We ran DD-r2SCANH with spin-orbit coupling on orthorhombic BaO (space group #63) and found that its energy by which the lowest direct gap exceeds the band gap with the DD-r2SCANH functional is 0.06 eV. We ran r2SCAN+rVV10 on rhombohedral Cu₃NbSe₃S (space group #160) and found that its V/N is 21.6 Å³/atom. We ran DFT (r2SCAN) on hexagonal NiAuSn₂ (space group #194) and found that its room-temperature resistivity is 14.5 micro-ohm cm. When KNaTlPO4 (space group P21/m) is calculated with hybrid DFT (HSE06), the calculated minimum direct energy gap is 5.25 eV. We ran DFT (r2SCAN) on monoclinic ordered Sn₀.₅Ge₀.₅I₂ (space group #10) and found that its electron effective mass for density of states calculations is 0.42 m_e, its electron effective mass in the lightest direction is 0.26 m_e, its heaviest principal electron mass is 1.41 m_e, its interband spacing to the next-higher band at the electron band edge is 0.48 eV, its hole DOS mass is 2.23 m_e and its minimum eigenvalue of the hole effective-mass tensor is 0.75 m_e. In the lab, InS (Pnnm) shows a density of 5.18 g/cm³. When monoclinic InS (space group #12) is calculated with r2SCAN+rVV10, the theoretical density is 5.19 g/cm³, the E_compound − E_competing phases is 11 meV atom⁻¹ and the cohesive energy per atom is 3.54 eV per atom. We ran DD-r2SCANH with spin-orbit coupling on orthorhombic Rb₂MgSiO₄ (space group #36) and found that its energy by which the lowest direct gap exceeds the band gap with the DD-r2SCANH functional is 0.03 eV. When orthorhombic SrLuCuTe₃ (space group #63) is calculated with DFT (r2SCAN), the ΔEf is -1.36 eV per atom. When monoclinic ScAl₃O₆ (space group #8) is calculated with r2SCAN, of the electrons alone, at long wavelengths, the refractive index is 1.812 and the linear birefringence is 0.052. We ran phonons alone in r2SCAN, at 300 K on tetragonal La₃Ti₂N₆ (space group #139) and found that its electron λ_mfp(300 K) is 6.2 nm. When NaGeSbO5 (space group C2/c) is calculated with a calculation of effective masses (r2SCAN on HSE06's structure, without spin-orbit coupling), the minimum eigenvalue of the hole effective-mass tensor is 1.93 m_e, the highest hole effective mass in any crystal direction is 6.72 m_e, the splitting between the top two valence bands at the VBM is 0.40 eV, the minimum CB to CB+1 separation ΔE_min around the CBM is 2.85 eV and the smallest separation ΔE_min to the next band for near-edge hole states is 0.24 eV. When CaPtAl2 (space group Cmcm) is calculated with r2SCAN, from the optical spectrum, the Drude plasma frequency is 4.73 eV. When tetragonal NaMgPO₄ (space group #82) is calculated with r2SCAN, of the electrons alone, at long wavelengths, the linear birefringence is 0.012 and the refractive index is 1.492. Experimentally, LiF (Fm-3m) has a band gap of 13.7 eV (single crystal, direct). We ran hybrid DFT (HSE06) on rhombohedral LiF (space group #160) and found that its calculated band gap Eg is 10.00 eV. When rhombohedral Si₅O(PO₄)₆ (space group #148) is calculated with DFT (r2SCAN), the fraction of the full-spectrum IR intensity in the strongest line between 770 and 1250 cm⁻¹ is 14 %, the IR intensity of the strongest mode between 770 and 1250 cm⁻¹ is 4381 km/mol per formula unit and the ΣI_IR/V (770–1250 cm⁻¹) is 44.12 km/mol per Å³. In the lab, CaCN2 (R-3m) shows a volume of 14.54 Å³/atom (diffraction). We ran DFT-PBEsol on rhombohedral CaCN₂ (space group #166) and found that its V/N is 14.3 Å³/atom.